NbAlN2 (space group I41/amd)
functional: PET-OMat-S (machine-learned potential)
remark: without LO-TO splitting
highest optical phonon frequency at Γ: 672 cm⁻¹

SrCaI4 (space group P2/m), +2% biaxial strain in the (100) plane
functional: rVV10
remark: without LO-TO splitting
highest optical phonon frequency at Γ: 181 cm⁻¹

AlB2-type ScZn$_{2}$, -1% (0001) biaxial strain
functional: LDA
remark: without LO-TO splitting
highest optical phonon frequency at Γ: 268 cm⁻¹

In$_{4}$As$_{2}$NP (space group Cm), under 2 GPa
functional: PBEsol
remark: without LO-TO splitting
highest optical phonon frequency at Γ: 469 cm⁻¹

Zr2SSe2Te (space group Cm), -1.5% uniaxial strain along [010], other dimensions held
functional: r²SCAN+D3(BJ)
remark: without LO-TO splitting
highest optical phonon frequency at Γ: 305 cm⁻¹

Co$_{2}$MoSi$_{3}$ (space group P$\bar{4}$m2)
functional: PET-OMat-S (machine-learned potential)
remark: without LO-TO splitting
highest optical phonon frequency at Γ: 377 cm⁻¹

CuGaS2 (space group P-4m2), on the lattice of CuGaSe2
functional: PET-OMAD-S+D3(BJ) (machine-learned potential)
remark: without LO-TO splitting
highest optical phonon frequency at Γ: 280 cm⁻¹
expt.: unstrained CuGaS2 (chalcopyrite, I-42d): highest zone-centre phonon 372 cm⁻¹ (Raman spectroscopy)

AgPd$_{5}$Al$_{4}$ (space group P4/mmm)
functional: PET-OMat-S (machine-learned potential)
remark: without LO-TO splitting
highest optical phonon frequency at Γ: 301 cm⁻¹

Zr$_{3}$S$_{3}$SeTe$_{2}$ (space group Cm), -1.5% (001) biaxial strain
functional: r²SCAN+D3(BJ)
remark: without LO-TO splitting
highest optical phonon frequency at Γ: 343 cm⁻¹

LaInS2 (space group R-3m)
functional: PBEsol
remark: without LO-TO splitting
highest optical phonon frequency at Γ: 266 cm⁻¹

YPdZn$_{2}$Al (space group Imm2)
functional: PBEsol
remark: without LO-TO splitting
highest optical phonon frequency at Γ: 275 cm⁻¹

RuPt (space group P4/mmm)
functional: vdW-DF3-opt2
remark: without LO-TO splitting
highest optical phonon frequency at Γ: 209 cm⁻¹